{"formula": "TiTa2Nb2Ru5", "sg": "P4/mmm", "case": "pressure: 2.5 GPa", "xc": "r²SCAN", "computed energy gap [eV]": 0.0}
{"formula": "Ba3ZrTi2O9", "sg": "Pmm2", "xc": "PET-OMat-S (machine-learned potential)", "volume [Å³ per atom]": 14}
{"formula": "WMoO6", "sg": "P21/m", "xc": "rVV10", "orientationally averaged effective hole mass (harmonic average) [mₑ]": 1.767, "Hill shear modulus [GPa]": 48.40, "polycrystalline Young's modulus (Hill) [GPa]": 116.2}
{"formula": "PbO", "case": "isolated sheet", "xc": "HSE06@PBE", "E_vac − E_CBM [eV]": 1.9}
{"formula": "GeSi3C4", "sg": "P3m1", "case": "+1.5% uniaxial strain along [0001]", "xc": "GLLB-SC", "electron effective mass m* [mₑ]": 0.37}
{"formula": "Mo2SiGe3", "sg": "Pm", "xc": "PBE", "electronic DOS in a window of about ±0.4 eV centered on the Fermi energy [states/eV per atom]": 0.132}
{"formula": "Li8SnO6", "sg": "R-3", "xc": "rigid-ion Morse (force field)", "volume [Å³ per atom]": 9, "experimental value": "volume = 8.77 Å³/atom (diffraction)"}
{"formula": "Pb5S4Te", "sg": "I-4m2", "xc": "PBEsol", "orientationally averaged effective hole mass (harmonic average) [mₑ]": 0.568}
{"formula": "MoFeCo2P2", "sg": "P-62m", "case": "+2% uniaxial deformation along [0001]", "xc": "PBE", "electronic DOS in a window of about ±0.4 eV centered on the Fermi energy [states/eV per atom]": 0.750, "spin polarization around the Fermi energy [%]": -17.54, "largest local magnetic moment (spin contribution) [μ_B]": 1.835, "strain energy Es [meV per atom]": 3.795, "uniaxial stress (tension positive) [GPa]": 5.161}
{"formula": "GeC", "sg": "P-6m2", "xc": "r²SCAN", "remark": "doubtful: it includes the strain energy of another functional's geometry", "relative energy E_rel (reference: P63/mmc structure) [meV per atom]": 815.5}
{"formula": "TlAlH4", "sg": "I4/mcm", "case": "+4.5% (001) biaxial strain", "xc": "PW91", "computed energy gap [eV]": 0.3}
{"formula": "ThGeO4", "sg": "I41/amd", "case": "-1% uniaxial strain along [100]", "xc": "r2SCAN+rVV10", "volume [Å³ per atom]": 14, "experimental value": "unstrained ThGeO4 (I41/amd): volume = 14.24 Å³/atom (diffraction)"}
{"formula": "SiGe5N8", "sg": "Pm", "case": "-0.75% uniaxial deformation along [001]", "xc": "r²SCAN", "remark": "doubtful", "orientationally averaged effective hole mass (harmonic average) [mₑ]": 8.133}
{"formula": "NbReS2Se2", "sg": "R3m", "case": "pressure: 1 GPa", "xc": "PBE+D3(BJ)", "lattice parameter along the a axis [angstrom]": 3.301, "c lattice constant [angstrom]": 34.82, "mass per unit volume [g/cm³]": 7.600, "average distance from each atom to its closest neighbor [angstrom]": 2.464, "shortest Se–X distance (X in the first shell) [angstrom]": 2.530, "longest Se–neighbour distance in the first coordination sphere [angstrom]": 2.575}
{"formula": "SnIn2Te4", "sg": "R-3m", "xc": "LDA", "formation energy from the elements [eV per atom]": -0.3}
{"formula": "HfTi3O8", "sg": "Pm", "case": "+1% (001) biaxial strain", "xc": "PBEsol", "orientationally averaged effective hole mass (harmonic average) [mₑ]": 2.946, "strain energy Es [meV per atom]": 0.327, "mean in-plane normal stress in the tension-positive convention [GPa]": 0.468}
{"formula": "InLi3Se2", "sg": "Cmme", "xc": "PBEsol", "lattice parameter along the a axis [angstrom]": 7.341, "unit-cell edge length b [angstrom]": 9.514, "c lattice constant [angstrom]": 10.04, "mass per unit volume [g/cm³]": 2.781, "average distance from each atom to its closest neighbor [angstrom]": 2.481}
{"formula": "TiW2NbSi4", "sg": "Pmm2", "case": "+1% uniaxial deformation along [010]", "xc": "PET-OMat-S (machine-learned potential)", "volume [Å³ per atom]": 15}
{"formula": "CdGe2CuO4", "sg": "Pmm2", "case": "pressure: 6 GPa", "xc": "LDA", "electronic DOS in a window of about ±0.2 eV centered on the Fermi energy [states/eV per atom]": 0.352}
{"formula": "zinc-blende InP", "case": "-4.5% biaxial strain in (001), no Poisson relaxation", "xc": "SevenNet-0 (machine-learned potential)", "remark": "without LO-TO splitting", "maximum zone-center phonon frequency (no LO-TO splitting) [cm⁻¹]": 297, "experimental value": "unstrained InP (zinc blende, F-43m): highest zone-centre phonon = 302 cm⁻¹ (confocal micro-Raman)"}
{"formula": "CuCd2GaS4", "sg": "I-42m", "xc": "HSE06", "computed direct band gap [eV]": 1.760}
{"formula": "FePtAs", "sg": "P-62m", "case": "-1.2% (0001) biaxial strain", "xc": "PBE", "lattice parameter along the a axis [angstrom]": 7.293, "c lattice constant [angstrom]": 2.903, "mass per unit volume [g/cm³]": 12.14, "average distance from each atom to its closest neighbor [angstrom]": 2.488, "shortest Fe–X distance (X in the first shell) [angstrom]": 2.497, "longest Fe–neighbour distance in the first coordination sphere [angstrom]": 2.903}
{"formula": "TiSnS3Se", "sg": "P3m1", "xc": "PBE+D3(BJ)", "formation energy from the elements [eV per atom]": -0.9}
{"formula": "LiCuTi4S8", "sg": "F-43m", "case": "uniaxially strained by +2% along [111], zero transverse strain", "xc": "r²SCAN", "computed energy gap [eV]": 0.0}